Relaxed structures from a DFT study of C on Se's site in Bi2Se3 (R-3m)

They can include metastable forms and reference structures, such as a clean host or a free molecule. Learned potentials proposed many of the starting structures, and made any amorphous part.

A periodic cell (Bi20CSe29, charge +4), relaxed in r2SCAN+rVV10 with forces of up to 0.11 eV/Å left:
50
Lattice="-10.3616 3.5894 0 -4.1447 -4.7858 -9.76 -6.217 -5.9823 9.76" pbc="T T T"
Bi -12.277 -2.278 -7.784
Bi -8.253 -2.298 -7.732
Se -14.538 -3.551 -6.184
Se -10.323 -3.488 -6.189
Se -6.182 -3.524 -6.213
Se -12.474 0.11 -6.186
C -14.554 -4.18 -4.411
Se -12.919 -4.644 -3.648
Se -16.205 -4.434 -3.599
Se -8.153 -4.692 -3.377
Se -10.496 -1.154 -3.423
Se -6.239 -1.15 -3.427
Bi -5.87 -5.547 -1.861
Bi -4.187 -2.365 -1.873
Bi -8.362 -2.285 -1.9
Bi -10.443 1.222 -1.945
Bi -18.808 -6.08 -1.841
Bi -10.107 -6.009 -1.83
Bi -12.668 -2.097 -1.789
Bi -14.517 -6.036 -1.667
Se -10.284 -10.634 -0.067
Se -8.245 -7.034 -0.104
Se -12.443 -7.09 -0.028
Se -10.499 -3.459 -0.007
Se -12.451 0.032 0.041
Se -4.105 -0.013 0.03
Se -16.629 -7.134 0.144
Se -14.562 -3.493 0.09
Se -6.255 -3.499 0.081
Se -8.343 0.111 0.094
Bi -10.374 -1.308 1.908
Bi -10.304 -8.295 1.966
Bi -12.45 -4.733 2.011
Bi -8.306 -4.729 1.997
Bi -14.525 -1.141 2.04
Bi -6.311 -1.079 1.988
Bi -2.284 -1.055 1.99
Bi -16.547 -4.713 2.106
Se -10.38 -5.912 3.528
Se -8.31 -2.333 3.542
Se -4.193 -2.245 3.542
Se -14.525 -5.917 3.606
Se -6.255 -5.882 3.577
Se -12.443 -2.354 3.552
Se -8.371 -7.152 6.299
Se -14.562 -3.585 6.282
Se -6.177 -3.55 6.32
Se -10.431 -3.496 6.335
Bi -12.523 -4.751 7.827
Bi -8.347 -4.727 7.792

A periodic cell (Bi20CSe29, charge +4, atomic moments summing to 1.2 μB), relaxed in r2SCAN+rVV10 with forces of up to 0.14 eV/Å left:
50
Lattice="-10.3616 3.5894 0 -4.1447 -4.7858 -9.76 -6.217 -5.9823 9.76" pbc="T T T"
Bi -12.274 -2.271 -7.792
Bi -8.249 -2.297 -7.735
Se -14.511 -3.585 -6.209
Se -10.313 -3.476 -6.204
Se -6.17 -3.495 -6.206
Se -12.468 0.085 -6.175
C -14.513 -4.208 -4.427
Se -12.867 -4.594 -3.608
Se -16.182 -4.459 -3.612
Se -8.195 -4.704 -3.43
Se -10.452 -1.185 -3.418
Se -6.223 -1.109 -3.438
Bi -18.821 -6.091 -1.866
Bi -10.168 -6.033 -1.895
Bi -8.302 -2.283 -1.912
Bi -4.194 -2.316 -1.859
Bi -10.45 1.215 -1.912
Bi -6.079 -5.665 -1.817
Bi -14.512 -6.008 -1.691
Bi -12.462 -2.231 -1.725
Se -8.213 -6.994 -0.197
Se -10.29 -10.631 -0.073
Se -10.54 -3.485 -0.089
Se -12.414 -7.093 -0.031
Se -4.117 -0.024 0.03
Se -16.631 -7.105 0.131
Se -14.566 -3.508 0.129
Se -6.273 -3.469 0.104
Se -12.459 0.084 0.085
Se -8.333 0.106 0.067
Bi -10.395 -1.25 1.929
Bi -10.326 -8.303 2.023
Bi -12.462 -4.721 2.019
Bi -14.523 -1.122 2.02
Bi -6.32 -1.097 1.987
Bi -2.27 -1.091 1.996
Bi -16.549 -4.706 2.085
Bi -8.282 -4.715 2.068
Se -14.537 -5.899 3.593
Se -10.382 -5.911 3.555
Se -6.256 -5.866 3.594
Se -12.453 -2.329 3.553
Se -8.325 -2.33 3.566
Se -4.195 -2.239 3.556
Se -8.378 -7.154 6.316
Se -14.585 -3.596 6.274
Se -6.206 -3.58 6.289
Se -10.434 -3.479 6.333
Bi -12.531 -4.718 7.831
Bi -8.36 -4.714 7.796

A periodic cell (Bi20CSe29, charge +3, atomic moments summing to 0.6 μB), relaxed in r2SCAN+rVV10 with forces of up to 0.18 eV/Å left:
50
Lattice="-10.3616 3.5894 0 -4.1447 -4.7858 -9.76 -6.217 -5.9823 9.76" pbc="T T T"
Bi -12.254 -2.3 -7.782
Bi -8.238 -2.338 -7.742
Se -14.484 -3.632 -6.235
Se -10.304 -3.511 -6.191
Se -6.165 -3.521 -6.202
Se -12.447 0.078 -6.185
C -14.476 -4.251 -4.451
Se -12.844 -4.568 -3.585
Se -16.144 -4.459 -3.613
Se -8.156 -4.724 -3.396
Se -10.473 -1.187 -3.426
Se -6.225 -1.177 -3.417
Bi -5.914 -5.645 -1.868
Bi -4.184 -2.456 -1.872
Bi -8.341 -2.324 -1.9
Bi -10.435 1.189 -1.931
Bi -18.792 -6.108 -1.846
Bi -10.116 -6.041 -1.834
Bi -12.618 -2.158 -1.788
Bi -14.489 -6.033 -1.693
Se -10.262 -10.668 -0.053
Se -8.253 -7.076 -0.105
Se -12.411 -7.117 -0.016
Se -10.464 -3.536 -0.03
Se -16.596 -7.133 0.127
Se -14.538 -3.509 0.109
Se -6.233 -3.499 0.089
Se -4.083 0.017 0.089
Se -12.448 0.07 0.081
Se -8.305 0.087 0.075
Bi -10.373 -1.306 1.896
Bi -10.296 -8.317 1.98
Bi -12.442 -4.747 2.007
Bi -8.305 -4.738 1.99
Bi -14.514 -1.144 2.042
Bi -6.29 -1.117 1.98
Bi -2.254 -1.09 2.013
Bi -16.525 -4.716 2.098
Se -10.364 -5.926 3.534
Se -12.421 -2.355 3.549
Se -8.31 -2.357 3.54
Se -14.514 -5.905 3.596
Se -6.244 -5.887 3.579
Se -4.176 -2.262 3.57
Se -8.365 -7.197 6.316
Se -14.539 -3.624 6.293
Se -6.182 -3.6 6.328
Se -10.399 -3.514 6.343
Bi -12.493 -4.784 7.849
Bi -8.346 -4.769 7.821

A periodic cell (Bi20CSe29, charge +3, atomic moments summing to 0.6 μB), relaxed in r2SCAN+rVV10 with forces of up to 0.22 eV/Å left:
50
Lattice="-10.3616 3.5894 0 -4.1447 -4.7858 -9.76 -6.217 -5.9823 9.76" pbc="T T T"
Se -4.147 -4.788 -9.739
Bi -8.479 -2.412 -7.906
Bi -12.583 -2.523 -7.746
Se -14.584 -3.696 -6.205
Se -10.412 -3.596 -6.245
Se -5.796 -3.636 -6.033
Se -12.872 -0.213 -5.867
C -4.18 -3.573 -5.052
Se -6.334 -1.137 -3.548
Se -16.606 -4.818 -3.41
Se -12.455 -4.798 -3.422
Se -8.294 -4.823 -3.441
Se -10.388 -1.287 -3.38
Bi -4.177 -2.708 -2.915
Bi -18.747 -6.062 -1.971
Bi -10.404 -6.069 -1.97
Bi -14.576 -6.009 -1.918
Bi -10.391 1.178 -1.861
Bi -6.351 -6.022 -1.814
Bi -12.288 -2.486 -1.8
Bi -8.224 -2.432 -1.846
Se -8.195 -7.126 -0.063
Se -10.489 -3.605 -0.066
Se -6.24 -3.612 0.043
Se -4.159 0 0.048
Se -12.396 -7.211 0.102
Se -12.463 0.033 0.093
Se -8.328 0.027 0.058
Se -16.544 -7.233 0.167
Se -14.658 -3.661 0.205
Bi -10.394 -8.257 1.789
Bi -2.067 -1.309 1.899
Bi -16.475 -4.672 2.033
Bi -8.179 -4.715 2.008
Bi -10.422 -1.24 1.973
Bi -6.217 -1.214 1.966
Bi -14.468 -1.129 1.987
Bi -12.459 -4.803 2.102
Se -10.354 -6.001 3.495
Se -8.271 -2.376 3.542
Se -4.124 -2.343 3.54
Se -14.566 -5.97 3.556
Se -6.197 -5.904 3.565
Se -12.46 -2.373 3.575
Se -8.233 -7.123 6.216
Se -14.531 -3.663 6.327
Se -6.247 -3.67 6.283
Se -10.404 -3.604 6.328
Bi -12.425 -4.817 7.932
Bi -8.383 -4.843 7.92

A periodic cell (Bi20CSe29, charge +1, atomic moments summing to 0.5 μB), relaxed in r2SCAN+rVV10 with forces of up to 0.32 eV/Å left:
50
Lattice="-10.3616 3.5894 0 -4.1447 -4.7858 -9.76 -6.217 -5.9823 9.76" pbc="T T T"
Se -4.176 -4.807 -9.707
Bi -12.368 -2.271 -7.654
Bi -8.275 -2.324 -7.75
Se -10.321 -3.551 -6.25
Se -12.348 0.133 -6.265
Se -6.24 -3.492 -6.246
Se -14.488 -2.844 -5.509
C -14.514 -2.205 -3.765
Se -8.313 -4.798 -3.577
Se -10.359 -1.174 -3.561
Se -16.656 -4.95 -3.504
Se -12.401 -4.959 -3.515
Se -6.183 -1.179 -3.445
Bi -6.016 -6.036 -2.35
Bi -12.648 -2.409 -2.343
Bi -10.272 -6.029 -1.967
Bi -8.298 -2.378 -1.974
Bi -14.49 -6.024 -1.94
Bi -10.397 1.155 -1.892
Bi -18.691 -6.03 -1.833
Bi -4.118 -2.276 -1.799
Se -14.491 -3.57 -0.085
Se -12.432 -7.182 -0.012
Se -8.262 -7.178 0.005
Se -6.225 -3.558 -0.014
Se -4.051 -0.15 0.018
Se -12.443 0.012 -0.007
Se -8.297 -0.007 -0.005
Se -16.693 -7.229 0.108
Se -10.383 -3.468 0.052
Bi -10.395 -1.336 1.799
Bi -14.506 -1.187 1.848
Bi -10.304 -8.345 1.87
Bi -12.443 -4.799 1.897
Bi -8.277 -4.81 1.9
Bi -16.525 -4.693 1.864
Bi -6.285 -1.245 1.911
Bi -2.082 -1.152 2.141
Se -12.438 -2.413 3.426
Se -14.494 -5.954 3.5
Se -10.36 -5.963 3.45
Se -6.192 -5.952 3.469
Se -8.341 -2.411 3.453
Se -4.204 -2.399 3.483
Se -8.3 -7.165 6.314
Se -14.514 -3.606 6.305
Se -10.367 -3.631 6.301
Se -6.192 -3.593 6.28
Bi -12.49 -4.772 7.838
Bi -8.252 -4.775 7.854

A periodic cell (Bi20CSe29, charge +3, atomic moments summing to 0.6 μB), relaxed in r2SCAN+rVV10 with forces of up to 0.14 eV/Å left:
50
Lattice="-10.3616 3.5894 0 -4.1447 -4.7858 -9.76 -6.217 -5.9823 9.76" pbc="T T T"
Bi -8.241 -2.354 -7.759
Bi -12.264 -2.312 -7.792
Se -14.493 -3.63 -6.238
Se -10.314 -3.523 -6.207
Se -6.176 -3.532 -6.222
Se -12.456 0.067 -6.202
C -14.48 -4.22 -4.445
Se -12.844 -4.614 -3.609
Se -16.148 -4.448 -3.613
Se -8.159 -4.736 -3.414
Se -10.467 -1.207 -3.444
Se -6.232 -1.181 -3.443
Bi -18.803 -6.115 -1.851
Bi -5.906 -5.622 -1.9
Bi -4.204 -2.486 -1.902
Bi -8.33 -2.333 -1.922
Bi -10.451 1.175 -1.947
Bi -10.115 -6.061 -1.845
Bi -12.556 -2.22 -1.775
Bi -14.504 -6.045 -1.706
Se -10.281 -10.684 -0.069
Se -8.279 -7.095 -0.099
Se -10.492 -3.533 -0.069
Se -12.424 -7.129 -0.037
Se -16.61 -7.142 0.118
Se -14.546 -3.519 0.099
Se -6.243 -3.509 0.077
Se -4.094 0.017 0.081
Se -12.463 0.051 0.06
Se -8.32 0.076 0.063
Bi -10.385 -1.302 1.897
Bi -10.299 -8.329 1.953
Bi -12.457 -4.757 1.999
Bi -8.304 -4.762 1.996
Bi -14.519 -1.152 2.024
Bi -6.298 -1.128 1.966
Bi -2.27 -1.095 1.991
Bi -16.535 -4.735 2.076
Se -10.369 -5.945 3.522
Se -12.434 -2.359 3.542
Se -8.32 -2.366 3.526
Se -14.522 -5.91 3.585
Se -6.256 -5.895 3.567
Se -4.188 -2.273 3.555
Se -8.375 -7.218 6.292
Se -14.551 -3.631 6.287
Se -6.192 -3.612 6.317
Se -10.421 -3.53 6.332
Bi -12.506 -4.794 7.835
Bi -8.363 -4.79 7.802

A periodic cell (Bi20CSe29, charge +6), relaxed in r2SCAN+rVV10 with forces of up to 0.12 eV/Å left:
50
Lattice="-10.3616 3.5894 0 -4.1447 -4.7858 -9.76 -6.217 -5.9823 9.76" pbc="T T T"
Bi -12.253 -2.291 -7.836
Bi -8.25 -2.29 -7.737
Se -14.518 -3.568 -6.215
Se -6.197 -3.57 -6.188
Se -10.301 -3.512 -6.231
Se -12.456 0.032 -6.169
C -14.555 -4.257 -4.459
Se -12.909 -4.709 -3.725
Se -16.206 -4.575 -3.7
Se -6.199 -1.094 -3.469
Se -8.207 -4.748 -3.417
Se -10.429 -1.215 -3.408
Bi -10.204 -6.069 -1.952
Bi -18.807 -6.138 -1.902
Bi -8.259 -2.282 -1.936
Bi -4.143 -2.169 -1.885
Bi -10.416 1.205 -1.936
Bi -14.494 -6.052 -1.7
Bi -6.274 -5.77 -1.648
Bi -12.333 -2.249 -1.615
Se -8.25 -7.035 -0.202
Se -10.268 -10.66 -0.109
Se -12.393 -7.111 -0.047
Se -10.467 -3.511 -0.046
Se -4.114 -0.083 -0.033
Se -12.428 0.004 0.025
Se -8.326 0.061 0.05
Se -16.615 -7.135 0.12
Se -14.559 -3.566 0.119
Se -6.268 -3.55 0.058
Bi -10.356 -1.299 1.926
Bi -12.441 -4.771 2.035
Bi -14.499 -1.191 2.009
Bi -6.314 -1.112 1.976
Bi -2.278 -1.124 1.984
Bi -10.356 -8.374 2.092
Bi -16.532 -4.753 2.105
Bi -8.236 -4.767 2.117
Se -12.424 -2.37 3.534
Se -4.19 -2.292 3.508
Se -14.521 -5.966 3.616
Se -10.365 -5.96 3.565
Se -6.205 -5.924 3.612
Se -8.302 -2.36 3.563
Se -14.572 -3.623 6.232
Se -6.172 -3.598 6.238
Se -8.336 -7.135 6.275
Se -10.423 -3.508 6.311
Bi -12.525 -4.709 7.797
Bi -8.313 -4.698 7.753

A periodic cell (Bi20CSe29, atomic moments summing to 1.4 μB), relaxed in r2SCAN+rVV10 with forces of up to 0.31 eV/Å left:
50
Lattice="-10.3616 3.5894 0 -4.1447 -4.7858 -9.76 -6.217 -5.9823 9.76" pbc="T T T"
Bi -12.574 -2.552 -7.873
Bi -8.333 -2.417 -7.931
Se -10.399 -3.604 -6.352
Se -6.259 -3.606 -6.416
Se -12.428 -0.076 -6.386
Se -14.523 -1.553 -4.698
Se -16.531 -4.796 -3.543
Se -12.484 -4.777 -3.525
Se -8.239 -4.797 -3.528
Se -10.42 -1.256 -3.522
Se -6.21 -1.313 -3.522
C -14.515 -1.327 -2.884
Bi -18.626 -5.984 -2
Bi -14.539 -6.033 -1.951
Bi -10.362 -5.959 -1.991
Bi -4.151 -2.606 -2.001
Bi -8.315 -2.435 -1.987
Bi -10.354 1.154 -2.021
Bi -6.133 -5.972 -1.919
Bi -12.546 -2.403 -1.924
Se -16.642 -7.247 -0.064
Se -12.427 -7.215 -0.058
Se -8.3 -7.207 -0.056
Se -14.51 -3.652 -0.017
Se -10.358 -3.582 0.038
Se -6.223 -3.629 -0.021
Se -4.072 -0.112 0.011
Se -12.421 -0.028 -0.021
Se -8.281 -0.039 -0.049
Bi -10.344 -8.388 1.829
Bi -16.567 -4.815 1.901
Bi -12.411 -4.82 1.91
Bi -8.304 -4.804 1.903
Bi -1.991 -1.263 1.853
Bi -14.493 -1.229 1.946
Bi -6.197 -1.226 1.902
Bi -10.326 -1.088 1.889
Se -14.511 -6.03 3.437
Se -12.375 -2.389 3.429
Se -8.304 -2.386 3.43
Se -4.1 -2.399 3.439
Se -10.357 -6.028 3.457
Se -6.208 -6.026 3.465
Se -8.31 -7.284 6.215
Se -14.462 -3.661 6.229
Se -10.365 -3.657 6.242
Se -6.228 -3.618 6.229
Bi -12.402 -4.863 7.794
Bi -8.278 -4.844 7.768
Se -16.563 -2.425 9.698

A periodic cell (Bi20CSe29, charge +3, atomic moments summing to 0.7 μB), relaxed in r2SCAN+rVV10 with forces of up to 0.30 eV/Å left:
50
Lattice="-10.3616 3.5894 0 -4.1447 -4.7858 -9.76 -6.217 -5.9823 9.76" pbc="T T T"
Bi -12.31 -2.389 -7.975
Bi -8.305 -2.364 -7.84
Se -12.35 -0.019 -6.367
Se -10.357 -3.593 -6.33
Se -6.225 -3.607 -6.339
Se -14.516 -1.275 -4.715
Se -12.473 -4.807 -3.573
Se -6.226 -1.31 -3.552
Se -8.277 -4.854 -3.519
Se -16.506 -4.797 -3.542
Se -10.43 -1.259 -3.508
C -14.555 -1.242 -2.933
Bi -14.452 -6.015 -2.055
Bi -10.347 -6.057 -2.04
Bi -18.649 -6.005 -2.009
Bi -8.292 -2.432 -2.004
Bi -10.379 1.144 -1.981
Bi -6.171 -6.024 -1.908
Bi -4.163 -2.559 -1.95
Bi -12.512 -2.394 -1.944
Se -8.268 -7.21 -0.076
Se -12.454 -0.045 -0.051
Se -8.26 -0.05 -0.053
Se -12.426 -7.239 -0.011
Se -14.511 -3.641 -0.028
Se -6.228 -3.627 -0.023
Se -10.431 -3.502 0.033
Se -16.66 -7.307 0.061
Se -4.02 -0.11 0.09
Bi -10.333 -8.4 1.812
Bi -10.382 -1.399 1.813
Bi -2.189 -1.193 1.823
Bi -8.259 -4.875 1.947
Bi -16.509 -4.744 1.928
Bi -14.495 -1.226 1.907
Bi -6.274 -1.247 1.914
Bi -12.45 -4.882 1.961
Se -8.334 -2.466 3.447
Se -12.415 -2.442 3.446
Se -4.141 -2.398 3.433
Se -14.528 -6.003 3.513
Se -10.352 -6.04 3.455
Se -6.2 -5.998 3.507
Se -8.312 -7.28 6.24
Se -14.486 -3.656 6.209
Se -10.359 -3.662 6.223
Se -6.204 -3.623 6.196
Bi -12.482 -4.878 7.691
Bi -8.287 -4.863 7.758
Se -16.531 -2.404 9.677

A periodic cell (Bi38CSe56, atomic moments summing to 1.1 μB), relaxed in r2SCAN+rVV10:
95
Lattice="-4.1447 9.5717 -9.76 -14.5063 3.5894 0 -4.1447 11.9646 9.76" pbc="T T T"
Bi -12.455 11.95 -7.856
Bi -16.588 11.961 -7.85
Bi -8.302 11.957 -7.844
Se -4.15 7.193 -6.306
Se -14.518 10.754 -6.31
Se -10.37 10.763 -6.307
Se -6.206 10.755 -6.303
Se -16.623 14.322 -6.274
Se -12.45 14.337 -6.312
Se -8.304 14.345 -6.299
Se -10.354 6.007 -3.487
Se -6.186 6.026 -3.498
Se -16.631 9.603 -3.505
Se -12.453 9.586 -3.476
Se -8.262 9.603 -3.495
Se -6.219 13.13 -3.503
Se -14.571 13.188 -3.501
Se -10.398 13.163 -3.482
Se -16.601 16.714 -3.493
Se -8.296 16.741 -3.479
Se -12.447 16.756 -3.472
C -4.161 9.607 -2.767
Bi -8.261 4.826 -1.954
Bi -6.094 8.492 -1.995
Bi -16.735 12.075 -1.999
Bi -18.677 15.421 -2.014
Bi -12.431 4.81 -1.942
Bi -4.141 4.807 -1.943
Bi -14.54 8.417 -1.943
Bi -10.348 8.396 -1.938
Bi -12.489 11.978 -1.936
Bi -8.321 11.985 -1.95
Bi -6.209 15.543 -1.937
Bi -14.514 15.56 -1.939
Bi -10.367 15.56 -1.932
Bi -16.592 19.125 -1.934
Bi -8.284 19.147 -1.942
Bi -12.434 19.155 -1.927
Se -10.358 3.589 -0.03
Se -6.228 3.587 -0.006
Se -2.078 3.593 -0.008
Se -12.449 7.197 -0.04
Se -8.322 7.173 0.011
Se -4.153 7.156 0.033
Se -14.51 10.766 0.016
Se -10.378 10.783 -0.027
Se -6.232 10.785 -0.006
Se -16.601 14.369 0.003
Se -12.452 14.361 -0.009
Se -8.302 14.37 -0.008
Se -18.665 17.931 -0.015
Se -14.521 17.947 -0.009
Se -10.368 17.945 -0.011
Se -20.73 21.52 -0.027
Se -16.588 21.516 -0.025
Se -12.44 21.538 -0.011
Bi -14.512 5.971 1.913
Bi -10.368 5.981 1.896
Bi -6.237 5.979 1.911
Bi -16.593 9.564 1.909
Bi -12.471 9.577 1.881
Bi -8.323 9.566 1.913
Bi -4.164 9.553 1.928
Bi -14.533 13.155 1.907
Bi -10.39 13.161 1.911
Bi -6.236 13.166 1.913
Bi -16.604 16.747 1.908
Bi -12.456 16.747 1.912
Bi -8.311 16.746 1.912
Bi -18.663 20.314 1.885
Bi -14.518 20.333 1.904
Bi -10.37 20.34 1.898
Se -12.432 19.146 3.45
Se -14.498 8.361 3.452
Se -10.367 8.363 3.456
Se -6.245 8.373 3.463
Se -16.588 11.959 3.467
Se -12.454 11.968 3.455
Se -8.309 11.968 3.451
Se -18.669 15.554 3.459
Se -14.523 15.556 3.454
Se -10.374 15.553 3.459
Se -6.228 15.552 3.453
Se -16.586 19.143 3.453
Se -14.511 10.762 6.281
Se -10.375 10.76 6.287
Se -6.226 10.771 6.281
Se -16.583 14.366 6.278
Se -12.431 14.371 6.283
Se -8.295 14.365 6.287
Se -18.662 17.966 6.283
Bi -14.499 13.174 7.819
Bi -10.361 13.163 7.826
Bi -6.211 13.173 7.826
Se -18.645 15.552 9.734

A periodic cell (Bi38CSe56, charge +4), relaxed in r2SCAN+rVV10:
95
Lattice="-4.1447 9.5717 -9.76 -14.5063 3.5894 0 -4.1447 11.9646 9.76" pbc="T T T"
Bi -16.422 12.028 -7.854
Bi -12.365 11.928 -7.83
Bi -8.288 12.013 -7.797
Se -4.153 7.193 -6.26
Se -14.429 10.755 -6.326
Se -10.347 10.777 -6.289
Se -6.211 10.783 -6.318
Se -16.536 14.382 -6.301
Se -12.456 14.391 -6.314
Se -8.283 14.391 -6.267
C -4.123 6.549 -4.489
Se -5.768 6.214 -3.686
Se -16.972 9.747 -3.737
Se -10.323 5.951 -3.479
Se -12.361 9.575 -3.483
Se -8.139 9.629 -3.484
Se -14.561 13.18 -3.453
Se -10.385 13.194 -3.527
Se -6.199 13.195 -3.489
Se -16.597 16.765 -3.483
Se -12.43 16.776 -3.518
Se -8.295 16.751 -3.49
Bi -10.206 8.404 -1.981
Bi -8.309 11.991 -2.027
Bi -14.479 15.587 -1.977
Bi -10.371 15.57 -1.967
Bi -6.213 15.566 -1.958
Bi -12.425 19.14 -1.966
Bi -8.304 19.132 -1.953
Bi -14.298 8.328 -1.905
Bi -5.854 8.725 -1.909
Bi -12.43 11.989 -1.949
Bi -18.656 15.577 -1.946
Bi -16.567 19.135 -1.943
Bi -8.466 4.701 -1.848
Bi -16.679 12.209 -1.838
Bi -4.098 4.651 -1.707
Se -12.496 7.234 -0.165
Se -10.336 3.595 -0.071
Se -14.617 10.82 -0.139
Se -10.361 10.774 -0.053
Se -18.649 17.877 -0.063
Se -14.441 3.584 0
Se -6.202 3.617 -0.038
Se -2.037 3.6 -0.032
Se -8.241 7.178 -0.049
Se -4.148 7.209 -0.02
Se -6.213 10.786 -0.029
Se -16.592 14.356 -0.04
Se -12.442 14.365 -0.021
Se -8.295 14.379 0.011
Se -14.515 17.961 -0.012
Se -10.354 17.963 -0.008
Se -20.712 21.576 0.004
Se -16.597 21.555 -0.024
Se -12.415 21.554 0.022
Bi -8.342 16.57 1.796
Bi -18.666 20.316 1.841
Bi -10.583 20.407 1.792
Bi -14.492 5.936 1.939
Bi -6.196 6.022 1.947
Bi -10.244 6.052 1.883
Bi -16.576 9.584 1.935
Bi -12.484 9.609 1.871
Bi -8.31 9.587 1.899
Bi -10.398 13.123 1.887
Bi -14.507 13.169 1.905
Bi -12.459 16.729 1.875
Bi -14.566 20.321 1.884
Bi -4.148 9.562 1.983
Bi -6.207 13.154 1.982
Bi -16.576 16.781 1.954
Se -14.51 8.388 3.427
Se -10.402 8.405 3.406
Se -12.46 11.955 3.446
Se -10.363 15.529 3.428
Se -6.227 15.545 3.428
Se -14.498 15.551 3.449
Se -12.479 19.166 3.416
Se -6.234 8.393 3.479
Se -16.565 11.961 3.473
Se -8.307 11.961 3.452
Se -18.637 15.551 3.492
Se -16.591 19.138 3.46
Se -14.518 10.727 6.234
Se -16.594 14.314 6.228
Se -18.641 17.933 6.238
Se -10.36 10.767 6.259
Se -6.219 10.771 6.264
Se -12.456 14.363 6.28
Se -8.278 14.365 6.32
Bi -16.635 16.69 7.737
Bi -14.553 13.066 7.766
Bi -6.174 13.142 7.806
Bi -10.399 13.152 7.756

A periodic cell (Bi38CSe56, charge +6), relaxed in r2SCAN+rVV10:
95
Lattice="-4.1447 9.5717 -9.76 -14.5063 3.5894 0 -4.1447 11.9646 9.76" pbc="T T T"
Bi -12.356 11.927 -7.851
Bi -16.446 11.974 -7.949
Bi -8.303 11.983 -7.817
Se -4.17 7.167 -6.269
Se -14.445 10.731 -6.336
Se -10.353 10.755 -6.303
Se -6.219 10.77 -6.318
Se -12.467 14.348 -6.294
Se -16.523 14.354 -6.312
Se -8.29 14.365 -6.249
C -4.14 6.465 -4.521
Se -16.992 9.662 -3.79
Se -5.778 6.09 -3.739
Se -10.365 5.919 -3.512
Se -12.404 9.558 -3.527
Se -8.207 9.586 -3.478
Se -10.358 13.181 -3.537
Se -6.231 13.234 -3.511
Se -16.555 16.809 -3.497
Se -12.429 16.758 -3.524
Se -8.322 16.76 -3.519
Se -14.502 13.163 -3.427
Bi -10.335 8.39 -2.039
Bi -12.352 11.982 -1.97
Bi -8.312 11.974 -2.002
Bi -10.367 15.571 -1.961
Bi -6.255 15.598 -2.004
Bi -18.627 15.788 -1.959
Bi -12.42 19.124 -1.969
Bi -8.316 19.138 -1.967
Bi -16.523 19.193 -1.97
Bi -8.491 4.622 -1.941
Bi -14.327 8.249 -1.926
Bi -14.448 15.603 -1.948
Bi -4.101 4.653 -1.712
Bi -16.395 12.098 -1.677
Bi -6.315 8.487 -1.635
Se -12.498 7.218 -0.176
Se -10.333 3.605 -0.068
Se -8.185 7.201 -0.145
Se -10.351 10.737 -0.06
Se -14.599 10.793 -0.123
Se -18.658 17.803 -0.138
Se -6.221 3.614 -0.044
Se -2.028 3.585 -0.025
Se -4.141 7.159 0.035
Se -6.224 10.759 -0.024
Se -16.581 14.328 -0.04
Se -12.439 14.336 -0.028
Se -8.287 14.351 -0.004
Se -14.521 17.947 -0.022
Se -10.36 17.944 -0.011
Se -16.606 21.541 -0.03
Se -12.427 21.54 0.013
Se -20.712 21.57 0.002
Se -22.727 25.094 0.005
Bi -8.347 16.544 1.789
Bi -10.6 20.391 1.8
Bi -14.531 5.941 1.92
Bi -8.286 9.612 1.935
Bi -10.407 13.105 1.864
Bi -12.45 16.728 1.86
Bi -14.574 20.306 1.878
Bi -18.654 20.369 1.902
Bi -10.334 5.97 2.012
Bi -6.163 6.003 1.972
Bi -4.136 9.535 1.994
Bi -16.592 9.561 1.973
Bi -12.418 9.556 1.958
Bi -6.21 13.136 2.003
Bi -14.501 13.173 1.952
Bi -16.554 16.756 1.974
Se -14.479 8.349 3.447
Se -10.363 15.499 3.412
Se -6.227 15.535 3.427
Se -12.493 19.145 3.417
Se -10.387 8.384 3.474
Se -6.237 8.384 3.494
Se -12.439 11.928 3.46
Se -16.56 11.952 3.492
Se -8.303 11.952 3.471
Se -18.629 15.542 3.49
Se -14.494 15.542 3.466
Se -16.598 19.122 3.463
Se -14.517 10.735 6.223
Se -10.336 10.78 6.241
Se -16.604 14.292 6.216
Se -12.468 14.317 6.239
Se -18.647 17.902 6.225
Se -6.229 10.759 6.253
Se -8.272 14.349 6.329
Bi -16.642 16.652 7.736
Bi -14.568 13.056 7.762
Bi -6.191 13.119 7.805
Bi -10.39 13.157 7.762
